First-principles data

crystal & symmetry & system & functional & remark & result & lab value \\
\hline
lizardite (Mg3H4Si2O9) & P31m, #157 & 2D sheet, 1 layer & HSE06+D3 & doubtful & ionization potential (IP) 5.46 eV & - \\
KCuTe (potassium copper telluride) & P-6m2, #187 & (11-20) surface plane, 19.7 Å film & r²SCAN+SOC & doubtful: it includes the strain energy of another functional's geometry & γ_surf 0.38 J/m^2 & - \\
Rb2HfF6 (rubidium hafnium fluoride) & P-3m1, #164 & (11-20) surface plane, 12.2 Å film & HSE & - & EA 1.56 eV & - \\
Ba2In3GaO8 & R-3m & - & GGA-PBEsol & doubtful & hole effective mass (harmonic mean over directions) 2.534 m_e & - \\
Ta2VO6 (tantalum vanadium oxide) & C2/m, #12 & (010) surface plane, 5.6 Å film & GGA-PBEsol & - & maximum local spin moment 2.116 μ_B & - \\
LiO2Cl & - & 2D sheet & HSEsol & - & theoretical width of the largest electronic gap close to EF 5.424 eV; theoretical occupied-unoccupied gap 5.424 eV & - \\
MnRuNiAl & F-43m & - & GGA-PBEsol & - & Debye temperature (elastic) 500.2 K & - \\
La-Pt-Au compound LaPt4Au8 & I4/mmm, #139 & - & LDA (VWN)+SOC & - & density of states N(E) averaged over approximately EF ± 0.4 eV 0.454 states/eV per atom & - \\
LaRhSn5 & P4/mmm & In substituting for Sn (11-fold site), 1 in 20 & r²SCAN+rVV10 & doubtful: the cells may differ in a second way, such as a distortion that only some of them made, so their differences needn't come from the stated change & substitution energy E_sub -0.38 eV & - \\
TiRhAs (titanium rhodium arsenide) & - & thin (110)-oriented layer, about 8 Å thick (on the ordered crystal's own axes), with P for the outermost As & r²SCAN & - & EA 3.85 eV & - \\
SnGe6Se3Te4 & Cm & - & r²SCAN & - & length of lattice vector a 7.733 angstrom; b-axis length 4.125 angstrom; c-axis length 23.86 angstrom & - \\
MgZr6Sn & P-6m2 & neutral Sn interstitial, 24-atom cell & r²SCAN & - & maximum atomic displacement in the host lattice 2.035 angstrom & - \\
Ni-Ag-In compound NiAg8In5 & Amm2, #38 & - & GGA-PBEsol & - & bulk modulus B0 98 GPa & - \\
K2LiInAs2 (potassium lithium indium arsenide) & Cmce, #64 & (110) surface plane, 9.9 Å film & GGA-PBEsol & - & EA 2.86 eV & - \\
Cr-Co compound CrCo & Pmma, #51 & (001) surface plane, 17.2 Å film & r²SCAN & - & mean NN distance 2.403 angstrom; z_max − z_min of the slab's atomic positions 15.52 angstrom; smallest interatomic separation 2.342 angstrom & - \\
MgAl2O4 & Cmcm & - & GGA-PBEsol & - & length of lattice vector a 2.782 angstrom; b-axis length 9.192 angstrom; c-axis length 9.382 angstrom; mass per unit volume 3.938 g/cm^3; mean NN distance 1.904 angstrom; average distance between Mg and its 6 nearest neighbours 2.139 angstrom & a = 2.798, b = 9.253, c = 9.446 Å (single crystal, single-crystal X-ray diffraction, on the paper's own axes); MgAl2O4 (spinel, Fd-3m): density = 3.55 g/cm³ \\